Computed values

hexagonal AuLaSn [No. 186], under biaxial strain of -1% in the (0001) plane; DFT (PBEsol); cell volume per atom: 25 Å^3/atom
Sb4Se4Br3Cl [Cm]; rVV10; heat of formation: -0.6 eV atom⁻¹
scheelite-type BaMoO$_4$ [No. 88], [100] axis strained uniaxially by +1.6%; HSE06+BSE; binding energy E$_b$ of the lowest-energy direct exciton: 2.012 eV; energy of the lowest optically active exciton: 3.870 eV; real part of the complex refractive index at 589 nm with excitonic effects: 1.947
TaRhZn2 [P4mm]; DFT (PBEsol); DOS near E$_F$ (about ±0.2 eV): 0.365 states/eV per atom; Fermi velocity averaged over the Fermi surface: 2.954 10⁵ m/s; Voigt–Reuss–Hill shear modulus: 64.05 GPa; VRH-averaged elastic modulus E: 169.4 GPa; c$_{11}$: 222.4 GPa; c$_{12}$: 117.6 GPa
orthorhombic CaGeO$_3$ perovskite, -2.25% biaxial strain in (100), no Poisson relaxation; r2SCAN+D3(BJ) (remark: without LO-TO splitting); highest-frequency Γ mode without LO–TO splitting: 866 cm^-1
tetragonal P$_2$Sn$_2$TiZr [No. 99]; DFT (PBEsol); heat of formation: -0.4 eV atom⁻¹
trigonal BaLaPd$_2$Sb$_2$ [No. 164]; PBEsol+U; cell volume per atom: 27 Å^3/atom
tetragonal MgO$_2$Zn [No. 141], under biaxial strain of -1.5% in the (001) plane; DFT (PBEsol); calculated E$_g$ (direct): 3.144 eV; vs observed: MgO2Zn (alloy, P63mc): band gap = 4.5 eV (film)
rhombohedral Se$_2$Sn [No. 166]; r2SCAN+rVV10; calculated bandgap energy: 0.6 eV; vs observed: Se2Sn (P-3m1): band gap = 1.02 eV
rhombohedral Hg$_2$Se$_4$TeZn$_3$ [No. 160], external pressure of 4 GPa; MACE-MPA-0 (machine-learned potential); cell volume per atom: 26 Å^3/atom
CdZn2Se3 [P3m1], at 3 GPa; HSE06 hybrid DFT; cell volume per atom: 24 Å^3/atom
tetragonal Al$_2$HfPd [No. 123]; DFT (PBEsol); Θ$_D$ (elastic): 373.0 K
cubic AuHfZn$_2$ [No. 216], in the HfPdZn$_2$ lattice; DFT (PBEsol); total EPC strength λ: 0.571; electronic mean free path at T = 300 K: 5.082 nm
wurtzite GaN [No. 186], [1$\bar{1}$00] axis strained uniaxially by +1.2%; DFT (PBEsol); E(ε) − E(0): 1.427 meV atom⁻¹; uniaxial stress (tension positive): 3.468 GPa
hexagonal Al$_2$Zr [No. 191]; HSE06 hybrid DFT; cell volume per atom: 18 Å^3/atom
trigonal BIn$_3$N$_2$P$_2$ [No. 156]; r2SCAN meta-GGA; minimum optical phonon frequency ω$_{min}$ at the Γ point (imaginary modes negative): 38.82 cm^-1
orthorhombic Al$_2$Cu$_3$Ni [No. 65]; EAM (force field) (remark: doubtful: it relaxed to a cell whose proportions differ from the given one's by over 8%); cell volume per atom: 14 Å^3/atom
CsRbCa2P2 [P4mm]; r2SCAN meta-GGA; cell volume per atom: 34 Å^3/atom
tetragonal NbPd$_2$Zr$_3$ [No. 123]; DFT (PBEsol); minimum optical phonon frequency ω$_{min}$ at the Γ point (imaginary modes negative): 68.70 cm^-1
monoclinic Hf$_2$Lu$_2$O$_7$ [No. 12]; MACE-MPA-0 (machine-learned potential); B$_0$: 122 GPa
tetragonal AsCd$_2$I [No. 122]; r2SCAN meta-GGA; heat of formation: -0.5 eV atom⁻¹
hexagonal Te$_2$V [No. 187]; rVV10; heat of formation: -0.2 eV atom⁻¹
orthorhombic Sc$_2$Se$_3$ [No. 71]; r2SCAN meta-GGA; mass density: 4.428 g/cm3; average distance from each atom to its closest neighbor: 2.688 Å; length of lattice vector a: 3.827 Å; lattice constant b: 5.389 Å; c-axis lattice parameter: 11.88 Å; minimum distance from Sc to any other atom: 2.683 Å; vs observed: Sc2Se3 (Sc2S3 type, orthorhombic, Fddd): density = 4.55 g/cm³ (298 K)
tetragonal C$_3$Ta$_2$V [No. 129]; PBEsol+DMFT; largest lasting magnetic moment of any d shell in the paramagnetic regime: 0.218 μB; largest instantaneous d-shell moment m$_{inst}$: 1.779 μB; quasi-particle mass in units of the bare band mass: 1.162
rhombohedral AlPSeZn [No. 160]; rSCAN; calculated E$_g$ (direct): 2.626 eV
Al5P2As3 [I-4m2]; DFT (PBEsol); static k value: 11
Ti3As4 [Pnma]; r2SCAN meta-GGA; minimum optical phonon frequency ω$_{min}$ at the Γ point (imaginary modes negative): 47.36 cm^-1
trigonal C$_2$Ge$_3$Pb [No. 156], external pressure of 5 GPa; HISS (remark: doubtful); DOS near E$_F$ (about ±0.2 eV): 0.080 states/eV per atom
hexagonal CGe$_5$ [No. 187], in the Si$_5$C lattice; HSE06 hybrid DFT; calculated bandgap energy: 0.0 eV
PbB2Se3S [C2]; r2SCAN meta-GGA; mass density: 5.457 g/cm3; average distance from each atom to its closest neighbor: 2.159 Å; length of lattice vector a: 5.423 Å; lattice constant b: 10.53 Å; c-axis lattice parameter: 5.912 Å; angle between the a and c axes of the conventional cell: 116.2 degrees
HfV3P2 [I4mm], -1.5% biaxial strain in the (110) plane; MS-B86bl; cell volume per atom: 14 Å^3/atom
hexagonal Ge$_2$PTi$_3$Zr$_3$ [No. 189]; DFT (PBEsol); cell volume per atom: 17 Å^3/atom